{"formula": "Ga₄PAsSb₂", "sg": "Pmm2, orthorhombic", "xc": "HSE06", "remark": "without LO-TO splitting", "highest Γ-point phonon frequency [1/cm]": 332}
{"formula": "Cu₂MnSnOSe₃", "sg": "Cm, monoclinic", "xc": "r²SCAN", "remark": "without LO-TO splitting", "highest Γ-point phonon frequency [1/cm]": 481}
{"formula": "Mg₃Rh₃In intermetallic", "sg": "R3̄m, rhombohedral", "xc": "PET-OMat-S (machine-learned potential)", "remark": "without LO-TO splitting", "highest Γ-point phonon frequency [1/cm]": 309}
{"formula": "copper cadmium aluminum telluride (CuCdAlTe₃)", "sg": "Cm, monoclinic", "xc": "PBEsol", "remark": "without LO-TO splitting", "highest Γ-point phonon frequency [1/cm]": 320}
{"formula": "MgIn2Se2Te2", "sg": "P1", "xc": "r²SCAN", "remark": "without LO-TO splitting", "highest Γ-point phonon frequency [1/cm]": 279}
{"formula": "rock-salt cesium fluoride", "case": "+1.6% uniaxial strain along [001]", "xc": "PBEsol", "remark": "without LO-TO splitting", "highest Γ-point phonon frequency [1/cm]": 122, "expt.": "CsF (Fm-3m): highest zone-centre phonon 127 cm⁻¹ (film, far-infrared transmission)"}
{"formula": "Al₃PAsSb", "sg": "C222, orthorhombic", "xc": "PBEsol", "remark": "without LO-TO splitting", "highest Γ-point phonon frequency [1/cm]": 397}
{"formula": "CdZnGa₆ intermetallic", "sg": "P4/mmm, tetragonal", "xc": "r²SCAN", "remark": "without LO-TO splitting", "highest Γ-point phonon frequency [1/cm]": 151}
{"formula": "Rh₄Ni intermetallic", "sg": "I4/m, tetragonal", "case": "at 2.5 GPa", "xc": "HSE06", "remark": "without LO-TO splitting", "highest Γ-point phonon frequency [1/cm]": 227}
{"formula": "MnGaGe", "sg": "P4/nmm", "case": "-1.6% uniaxial strain along [100]", "xc": "PBEsol", "remark": "without LO-TO splitting", "highest Γ-point phonon frequency [1/cm]": 280}
{"formula": "barium aluminum oxide (Ba₂Al₂O₅)", "sg": "C2/m, monoclinic", "xc": "SevenNet-l3i5 (machine-learned potential)", "remark": "without LO-TO splitting", "highest Γ-point phonon frequency [1/cm]": 705}
{"formula": "MoSbF6", "sg": "R-3", "xc": "PBEsol+U", "remark": "without LO-TO splitting", "highest Γ-point phonon frequency [1/cm]": 516}
{"formula": "manganese aluminum", "sg": "P4/mmm, tetragonal", "case": "at 10 GPa", "xc": "HSE06", "remark": "doubtful; without LO-TO splitting", "highest Γ-point phonon frequency [1/cm]": 327}
{"formula": "Be₂Ge₂P₃Sb", "sg": "C2, monoclinic", "xc": "HSE06", "remark": "without LO-TO splitting", "highest Γ-point phonon frequency [1/cm]": 595}
{"formula": "strontium iron germanide (SrFeGe)", "sg": "P4/nmm, tetragonal", "xc": "PBEsol", "remark": "not the ground state; without LO-TO splitting", "highest Γ-point phonon frequency [1/cm]": 269}
{"formula": "Ti4Mo4C3N", "sg": "I4mm", "xc": "PBEsol", "remark": "without LO-TO splitting", "highest Γ-point phonon frequency [1/cm]": 695}
{"formula": "scandium indium sulfide (ScInS₂)", "sg": "P6₃/mmc, hexagonal", "case": "-4.5% biaxial strain in the (0001) plane", "xc": "N12", "remark": "without LO-TO splitting", "highest Γ-point phonon frequency [1/cm]": 399}
{"formula": "Ga₄AlAs₃Sb₂", "sg": "R3m, rhombohedral", "xc": "PBEsol", "remark": "without LO-TO splitting", "highest Γ-point phonon frequency [1/cm]": 356}
{"formula": "RbPBr₆", "sg": "C2/m, monoclinic", "xc": "HSE06", "remark": "without LO-TO splitting", "highest Γ-point phonon frequency [1/cm]": 377}
{"formula": "rubidium lithium yttrium chloride (RbLi₂YCl₆)", "sg": "R3̄, rhombohedral", "case": "at 2 GPa", "xc": "SG4", "remark": "without LO-TO splitting", "highest Γ-point phonon frequency [1/cm]": 344}
{"formula": "Ti2CO", "sg": "I41/amd", "xc": "HISS", "remark": "without LO-TO splitting", "highest Γ-point phonon frequency [1/cm]": 734}
{"formula": "Y₂AuAg intermetallic", "sg": "Amm2, orthorhombic", "xc": "PET-OMat-S (machine-learned potential)", "remark": "without LO-TO splitting", "highest Γ-point phonon frequency [1/cm]": 150}
{"formula": "NaSbTi2O6", "sg": "C2/m", "xc": "MACE-MPA-0 (machine-learned potential)", "remark": "without LO-TO splitting", "highest Γ-point phonon frequency [1/cm]": 783}
{"formula": "zirconium triselenide", "sg": "P2₁/m, monoclinic", "case": "+2% uniaxial strain along [010], other dimensions held", "xc": "r2SCAN+D3(BJ)", "remark": "without LO-TO splitting", "highest Γ-point phonon frequency [1/cm]": 303, "expt.": "unstrained ZrSe3 (ZrSe3 type, P21/m): highest zone-centre phonon 302 cm⁻¹ (Ag mode, Se-Se pair stretch, Raman)"}